{"formula": "gamma-TiAl", "xc": "PET-OMAD-S (machine-learned potential)", "remark": "without LO-TO splitting", "highest Γ-point phonon frequency [cm⁻¹]": 304}
{"formula": "B20 NiSi", "sg": "P213", "case": "+2% [001] uniaxial strain", "xc": "DFT-PBE", "electronic density of states near the Fermi level (within about 0.2 eV) [states/eV per atom]": 0.347, "strain energy per atom [meV atom⁻¹]": 1.186, "axial stress under uniaxial loading (tensile positive) [GPa]": 1.618}
{"formula": "Pb4C3Ge", "sg": "Amm2", "case": "(010) in-plane biaxial strain of -2%", "xc": "rev-vdW-DF2", "calculated E_g [eV]": 0.0}
{"formula": "BaSnHf2O6", "sg": "P4/mmm", "xc": "PW91", "remark": "doubtful", "harmonic mean of the directional hole effective masses [m₀]": 1.443}
{"formula": "Au2Sn", "sg": "P63/mmc", "xc": "PET-OMAD-S (machine-learned potential)", "ΔE_f [eV/atom]": 0.0}
{"formula": "ScMn6Ge6", "sg": "P6/mmm", "xc": "DFT (LDA)", "magnetic moment [μ_B/atom]": 0.8}
{"formula": "eta2-AlCu", "sg": "C2/m", "xc": "DFT-r2SCAN", "electronic density of states near the Fermi level (within about 0.2 eV) [states/eV per atom]": 0.196, "energy relative to the P-1 phase [meV atom⁻¹]": 0.49}
{"formula": "ScLuAl2O6", "sg": "P-3m1", "case": "[0001]–[1-100] shear strain: +2.25%", "xc": "DFT-PBE", "strain energy per atom [meV atom⁻¹]": 2.334, "shear stress component [GPa]": 3.044}
{"formula": "Ta3Sn", "sg": "Pm-3n", "xc": "WC", "calculated E_g [eV]": 0.0, "experiment": "band gap = 0 eV (A15, a metal, no gap)"}
{"formula": "GaBNP", "sg": "P3m1", "case": "at 2 GPa", "xc": "rev-vdW-DF2", "lattice constant a [angstrom]": 2.584, "unit-cell parameter c [angstrom]": 8.833, "theoretical density [g/cc]": 4.081, "mean nearest-neighbour distance [angstrom]": 2.038, "smallest first-neighbour distance of phosphorus [angstrom]": 2.584, "longest P bond length in the first coordination shell [angstrom]": 2.754}
{"formula": "Ta2Nb3N5", "sg": "P-6m2", "case": "-1.5% biaxial strain in the (0001) plane", "xc": "DFT-r2SCAN", "remark": "doubtful", "electronic density of states near the Fermi level (within about 0.2 eV) [states/eV per atom]": 0.039}
{"formula": "fluorite-type LuH2", "xc": "DFT-r2SCAN", "minimum optical phonon frequency ω_min at the Γ point (imaginary modes negative) [cm⁻¹]": 999.0}
{"formula": "KCoO4", "sg": "I41/a", "case": "at the lattice parameters of KRuO4", "xc": "AM05", "largest atomic spin magnetic moment [μ_B]": 0.869}
{"formula": "Fe3Co2Pd", "sg": "P-3m1", "xc": "EAM (force field)", "atomic volume [Å^3/atom]": 12}
{"formula": "RbK2Mn2F7", "sg": "I4/mmm", "case": "(001) in-plane biaxial strain of +1%", "xc": "DFT-PBE", "remark": "not the ground state", "largest atomic spin magnetic moment [μ_B]": 4.140, "strain energy per atom [meV atom⁻¹]": 0.814, "half-trace of the in-plane stress tensor (compression negative) [GPa]": 0.770}
{"formula": "Al2TaNbN4O2", "sg": "P1", "xc": "DFT-PBE", "longest Al bond length in the first coordination shell [angstrom]": 1.909}
{"formula": "BaTiO3", "sg": "Amm2", "case": "-0.8% [100] uniaxial strain", "xc": "DFT-PBE", "longest Ba bond length in the first coordination shell [angstrom]": 3.097, "mean transverse normal strain [%]": 0.426}
{"formula": "Ge2SSe", "sg": "R-3m", "xc": "HSE03", "remark": "doubtful: the step to a band edge, which was taken from another method's bands, may not hold here", "calculated E_g [eV]": 0.0, "experiment": "Ge2SSe (alloy, Pnma): band gap = 1.38 eV (polarised absorption and photoreflectance)"}
{"formula": "MoReS4", "sg": "P-3m1", "case": "at 4 GPa", "xc": "DFT (LDA)", "remark": "doubtful", "electronic density of states near the Fermi level (within about 0.4 eV) [states/eV per atom]": 0.431}
{"formula": "Ru2Pt", "sg": "P-3m1", "xc": "PW91", "electronic density of states near the Fermi level (within about 0.2 eV) [states/eV per atom]": 1.058, "mean Fermi velocity ⟨v_F⟩ [10⁵ m/s]": 5.136}
{"formula": "Mo2S3", "sg": "P21/m", "xc": "GFN1-xTB (tight binding)", "remark": "doubtful: it relaxed to a cell whose proportions differ from the given one's by over 8%", "electronic density of states near the Fermi level (within about 0.2 eV) [states/eV per atom]": 0.213}
{"formula": "InScO3", "sg": "P3m1", "xc": "DFT-PBE", "theoretical density [g/cc]": 5.647, "mean nearest-neighbour distance [angstrom]": 2.136, "lattice constant a [angstrom]": 3.404, "unit-cell parameter c [angstrom]": 6.088, "mean bond length between the In site and its 7 nearest neighbours [angstrom]": 2.334}
{"formula": "Sn3S4Se2", "sg": "P-3m1", "case": "+1.5% biaxial strain in the (0001) plane, other dimensions held", "xc": "B3LYP", "calculated E_g [eV]": 2.0}
{"formula": "HgZnS2", "sg": "P3m1", "case": "under 2 GPa pressure", "xc": "DFT-PBEsol", "harmonic mean of the directional hole effective masses [m₀]": 0.190}